formula; space group; case; functional; result; experimental value
beta-ZnP₂O₆; -; +1% isotropic strain within the (001) plane; DFT (PBEsol); "lattice constant a 7.757 Å; lattice constant b 7.741 Å; lattice constant c 16.36 Å; density 3.022 g/cm³; mean distance to the nearest neighbour 1.564 Å; shortest distance from O to its first shell of neighbours 1.490 Å"; "ZnP2O6 (Cc): a = 7.635, b = 7.608, c = 16.335 Å (single crystal, 293 K, single-crystal X-ray diffraction, on the paper's own axes); unstrained ZnP2O6 (amorphous): density 2.88 g/cm³ (melt-quenched glass)"
ruthenium cobalt nickel silicide RuCo₃NiSi₁₀; Cm; +1% uniaxial strain parallel to [010]; DFT (r2SCAN); "lattice constant a 12.60 Å; lattice constant b 3.805 Å; lattice constant c 9.341 Å; density 5.226 g/cm³; mean distance to the nearest neighbour 2.306 Å; shortest distance from Ru to its first shell of neighbours 2.409 Å"; -
V₃Sb₂Se₃; P6̄2m; -1.2% uniaxial strain parallel to [0001]; DFT (PBEsol); "lattice constant a 7.189 Å; lattice constant c 3.453 Å; density 6.803 g/cm³; mean distance to the nearest neighbour 2.557 Å; shortest distance from Se to its first shell of neighbours 2.470 Å; longest distance from Se to its first shell of neighbours 2.496 Å"; -
rubidium sodium bismuth chloride Rb₂NaBiCl₆; P4/mmm; +2% isotropic strain within the (001) plane; DFT (PBE); "lattice constant a 5.571 Å; lattice constant c 11.29 Å; density 2.918 g/cm³; mean distance to the nearest neighbour 2.877 Å; shortest distance from Cl to its first shell of neighbours 2.660 Å; longest distance from Cl to its first shell of neighbours 2.786 Å"; -
Ru-Pt compound Ru₅Pt₃; P6̄m2; -2% isotropic strain within the (0001) plane; DFT (r2SCAN); "lattice constant a 2.671 Å; lattice constant c 18.02 Å; density 16.27 g/cm³; mean distance to the nearest neighbour 2.633 Å; shortest distance from Ru to its first shell of neighbours 2.598 Å; longest distance from Ru to its first shell of neighbours 2.764 Å"; -
Cu3Se2Te; P3m1; -1% biaxial strain in the (0001) plane; DFT (PBEsol); "lattice constant a 3.929 Å; lattice constant c 18.00 Å; density 6.569 g/cm³; mean distance to the nearest neighbour 2.415 Å; shortest distance from Cu to its first shell of neighbours 2.339 Å; longest distance from Cu to its first shell of neighbours 2.649 Å"; -
TiSiGe; C2/m; -1.2% isotropic strain within the (001) plane; DFT (PBEsol); "lattice constant a 13.57 Å; lattice constant b 3.539 Å; lattice constant c 7.290 Å; density 5.637 g/cm³; mean distance to the nearest neighbour 2.508 Å; shortest distance from Ti to its first shell of neighbours 2.566 Å"; -
RbYCrO4; P4/nmm; -; PBE+U; "lattice constant a 3.884 Å; lattice constant c 13.08 Å"; -
Sn2S3Se; P3m1; at 2 GPa; PBE+D3(BJ); "lattice constant a 3.682 Å; lattice constant c 11.26 Å; density 5.182 g/cm³; mean distance to the nearest neighbour 2.599 Å; shortest distance from Se to its first shell of neighbours 2.679 Å; longest distance from Se to its first shell of neighbours 2.679 Å"; -
lanthanum nickel silicide LaNi₂Si; R3̄m; -; DFT (PBEsol); "lattice constant a 3.972 Å; lattice constant c 14.86 Å; density 6.977 g/cm³; mean distance to the nearest neighbour 2.493 Å"; a = 4.026, c = 15.066 Å (293 K, diffraction)
zirconium tantalum silicide ZrTaSi₄; F222; +3% uniaxial strain parallel to [001]; DFT (PBEsol); "lattice constant a 4.892 Å; lattice constant b 8.392 Å; lattice constant c 9.034 Å; density 6.886 g/cm³; mean distance to the nearest neighbour 2.631 Å; shortest distance from Zr to its first shell of neighbours 2.685 Å"; -
lithium chromium sulfide LiCrS₂; C2/m; -; DFT (PBEsol); "lattice constant a 5.819 Å; lattice constant b 3.441 Å; lattice constant c 5.958 Å; density 3.426 g/cm³; mean distance to the nearest neighbour 2.418 Å; β of the conventional cell 90.45 °"; LiCrS2 (ordered NiAs type, P-3m1): density 3.26 g/cm³ (X-ray density, X-ray diffraction)